Zr2CoIn8 (P4/mmm) by DFT (r2SCAN) => density of states within about 0.4 eV of the Fermi level 0.425 states/eV per atom
scandium(III) chloride (P63/m) by hybrid DFT (HSE06) => calculated smallest direct gap 4.614 eV
Mg3CdSn2Se6 (P4mm) by HSEsol => calculated band gap 0.0 eV
Ti4Ru2Fe4Ir2Zn3Ga (Fmm2) by DFT-PBEsol => net magnetic moment 0.3 μB per atom
Fe2Rh8Zn2SnPb3 (I4/mmm), +1.6% uniaxial strain along [001] by hybrid DFT (HSE06) (remark: doubtful: the run may have ended in a false, metastable or unconverged electronic or spin state) => density of states within about 0.4 eV of the Fermi level 0.303 states/eV per atom, spin polarisation near the Fermi level -31.07 %, largest spin moment on one atom 3.639 μB
YSeS (Cm) by DFT-PBEsol => transverse speed of sound in a polycrystal 2.371 km/s, elastic Debye temperature 275.0 K
palmierite-type strontium orthovanadate by GW (G0W0@PBE) => calculated band gap 6.2 eV [measured: band gap = 3.45 eV (powder, 295 K, UV-visible diffuse reflectance)]
C8H4P2 (P21/c) by r²SCAN+D4 => hole mass (harmonic mean over directions) 1.599 m_e
FeNi2Ga (P4/mmm) by PET-OMat-S (machine-learned potential) => volume 12 Å³ per atom
HgZn5S5Se (P3m1) by DFT (LDA) => volume 20 Å³ per atom
neptunyl(VI) fluoride (R-3m), +2% uniaxial strain along [11-20] by HISS => net magnetic moment 0.2 μB per atom
C2H6Hg (P21/c), at 1.5 GPa by PBEsol+D3(BJ) => volume 9 Å³ per atom
SrCu2S2 (P-3m1) by MS0 => formation energy -0.9 eV per atom
Sc2ZrNiCu2Al3 (Amm2), +2.25% biaxial strain in the (100) plane, other dimensions held by DFT-PBEsol => calculated band gap 0.0 eV
PbMgPF (P4/nmm) by DFT (LDA) => lowest optical phonon at the zone centre (negative if imaginary) 44.97 cm⁻¹
Rb3SbF6 (R3) by DFT (r2SCAN) => volume 20 Å³ per atom